With r²SCAN, we obtain for rock-salt MgSe [Fm-3m] a volume of 20.5 Å³ per atom. Calculations on Pb2 S1 Sn1 Te2 [No. 156] (biaxially strained by +1.6% in the (0001) plane) with DFT-LDA yield a volume of 29.5 Å³ per atom. Calculations on skippenite (Bi₂Se₂Te) (biaxially strained by +1.5% in the (0001) plane) with HSE06+D3(BJ) yield a calculated smallest direct gap of 0.989 eV, an energy relative to the unstrained cell of 3.385 meV/atom and a mean in-plane stress, positive in tension of 1.233 GPa. Experiment gives unstrained Bi2Se2Te (alloy, R-3m) a band gap of 0.25 eV (ARPES at 10-80 K). Calculations on Al4 Bi3 Sb1 [No. 215] with GGA-PBEsol yield a bulk modulus of 45 GPa. With DFT-LDA, we obtain for CaSrF2 [R-3m] (remark: without LO-TO splitting) a highest zone-center phonon of 319 cm⁻¹. Calculations on KRbSnCl6 [P3m1] with HSE (remark: doubtful: the cell and its end members may not have kept one structure) yield an energy of mixing from Rb2SnCl6 and K2SnCl6 in the P-3m1 structure of -0.099 meV/atom. Calculations on ordered Sc₀.₂₅Al₀.₇₅N [No. 160] with HSEsol yield a calculated smallest direct gap of 4.387 eV. With HSE, we obtain for Ge1 Mn1 Rh1 Ru1 [No. 216] a lowest optical phonon at the zone centre (negative if imaginary) of 194.7 cm⁻¹.